DFT results

Within r2SCAN, Al(N₃)₃ (R-3) is found to have a bulk modulus B of 12 GPa.

Fe₂O₃·2H₂O (C2) was studied in r2SCAN+U+rVV10, where its ΔHf equals -1.25 eV atom⁻¹.

Within HSE06, N2S3Cl2 (P21) is found to have a computed smallest direct gap of 1.91 eV.

Within r2SCAN, BaSrIn₂Se₅ (Cmc2₁) is found to have an atomic volume of 31.2 Å³/atom.

ordered Zr₀.₂₅Ti₀.₇₅N (Cmmm) was studied in r2SCAN, where its atomic volume equals 10.2 Å³/atom.

Within AFQMC on cohesion (with the RPA's size correction), ordered Mg₀.₇₅Zn₀.₂₅O (Pm-3m) is found to have an AFQMC atomization energy per atom of 4.81 eV atom⁻¹ and a ratio of the correlation contribution to the total cohesive energy of 33 %.

Within r2SCAN+rVV10, OsSbTe (Pbca) is found to have a magnetic moment of 0.00 μB/atom.

Within r2SCAN+rVV10, SnRu₂Se₄ (Pca2₁) is found to have an atomic volume of 19.3 Å³/atom.

The (110) surface of K3SiTe3 (C2/m) was studied in r2SCAN, where its γ_surf equals 0.24 J/m2.

The (010) face of ordered Ta₀.₅Nb₀.₅WS₄ (Pmm2) was studied in r2SCAN+D4, where its γ_surf equals 0.17 J/m2.

Within r2SCAN, Cs₂AuBi (P4₂/m) is found to have a ΔHf of -0.54 eV atom⁻¹.

Within r2SCAN, Zr₄V₃CrAs₄ (Pm) is found to have a magnitude of the spin polarization at the Fermi level of 29 %.

Within r2SCAN+rVV10, Mn2Au3Sb3 (P-1) is found to have a magnetic moment of 0.00 μB/atom.

Ru₃S₅F₂ (P2₁) was studied in r2SCAN+rVV10, where its computed band gap Eg equals 0.00 eV.

Ta₂Ni₅Ir₂Se (P4/nmm) (non-spin-polarized) was studied in r2SCAN+rVV10, where its calculated density equals 13.28 g/cm3, its E_coh equals 6.34 eV atom⁻¹ and its D(EF) equals 0.436 per eV per atom.

Within r2SCAN+rVV10, MnTiTe₂ (R-3m) is found to have a magnetic moment of 0.00 μB/atom.

Sr₂CoGaO₅ (P1) was studied in r2SCAN+U, where its shear modulus equals 54 GPa and its Young's modulus equals 141 GPa.

GeTaS₄ (Imm2) was studied in r2SCAN+rVV10, where its atomic volume equals 21.3 Å³/atom.

Within HSE06, 2H-SnS₂ (P-3m1) is found to have a computed band gap Eg of 2.32 eV. When it is measured, the band gap is 2.34 eV (indirect absorption edge at 5-300 K).

Within r2SCAN+rVV10, PdGa₂Se₄ (I-42d) is found to have a magnetic moment of 0.00 μB/atom.

FeSnSe₃ (C222) was studied in r2SCAN+rVV10, where its ΔHf equals -0.36 eV atom⁻¹.

Within PBEsol, ZrMoGa₃ (C2/m) is found to have a calculated density of 8.13 g/cm3 and a D(EF) of 0.40 per eV per atom.

RuIrSe₄ (Pnma) was studied in r2SCAN+rVV10, where its computed smallest direct gap equals 0.52 eV.

Within r2SCAN+rVV10, BiRu2O5 (P-1) is found to have a maximum local magnetic moment of 0.26 Bohr magnetons, a saturation magnetization of 0.00 T and a magnitude of the spin polarization at the Fermi level of 0.00 %.